Formula	Space group	Case	measured	Method	Remark	Calculated VBM–CBM gap [eV]
KPd2O3	R-3m	+1% biaxial strain in the (0001) plane	-	PBE0@PBE	-	2.42
tetragonal Ti₂Pd₃AlCl₂	I4̄m2	-	-	PBE+D3(BJ)	-	0.00
AuPdSn2	P-31m	at 6 GPa	-	DFT (PBEsol)	-	0.00
stannite-type Ag₂ZnSnS₄	-	+5.4% shear strain between [110] and [001]	-	HSE06 hybrid DFT	-	1.19
trigonal K₃ClI₂	P3̄m1	+2.4% biaxial strain in the (11-20) plane	-	LAK	-	4.07
orthorhombic La₂GaAl₂As	Imm2	+2.4% biaxial strain in the (001) plane, other dimensions held	-	DFT (PBE)	-	0.00
monoclinic ordered Ge₀.₅Si₀.₅O₂	P2₁/c	-	-	HSE06@PBE	-	4.72
TaZr2N3	I4/mmm	-	-	r²SCAN+rVV10	-	0.00
PbSi5N8	I-4	-	-	HSE06@PBE	-	3.51
ZnTe	F-43m	-	band gap = 2.25 eV (cubic, 300 K)	GLLB-SC	-	1.76
Nb6AlBi	Pm-3	-	-	DFT-LDA	-	0.00
orthorhombic Pb₂ZrHfO₆	Pmm2	-	-	r2SCAN meta-GGA	-	3.07
monoclinic HfO₂	C2/m	-	HfO2 (phase not stated): band gap = 5.5 eV	HSE06@PBE	-	6.80
Hf₂ZrTiN₄Br₄	-	free-standing 2D crystal	-	HSE06 hybrid DFT	-	2.52
orthorhombic AgAuSe	Fddd	-	-	PBE+D3(BJ)	-	0.00
defect chalcopyrite MnGa₂S₄	-	no spin	MnGa2S4 (I-4): band gap = 3.47 eV (single crystal, in the basal plane, spectroscopic ellipsometry)	AM05	-	0.00
antifluorite K₂ReBr₆	-	-	-	DFT (PBE)	not the ground state	1.05
tetragonal SnPb₄SSe₄	I4mm	-	-	DFT (PBE)	doubtful: the gap is so narrow that the bands may be crossed or inverted	0.07
trigonal ordered Cd₀.₅Zn₀.₅S	P3m1	-	-	PBE0@PBE	-	2.91
monoclinic Ta₅NbRu₆	C2/m	-	-	WC	-	0.00
monoclinic ordered Mg₀.₅Zn₀.₅O	Cm	-	Mg0.5Zn0.5O (alloy, P63mc): band gap = 4.5 eV (film)	PBE0	-	4.25
1T-SnSe₂	P3̄m1	+1.5% uniaxial strain along [11-20]	unstrained SnSe2 (CdI2 type (C6), P-3m1): band gap = 1.0 eV (indirect)	HSE06 hybrid DFT	-	0.73
chalcopyrite AgGaS2	I-42d	-	band gap = 2.65 eV	PBE0@PBE	-	2.66
monoclinic ordered Ge₀.₂₅Si₀.₇₅	Cm	+0.75% uniaxial strain along [100]	-	HSE06@PBE	-	1.07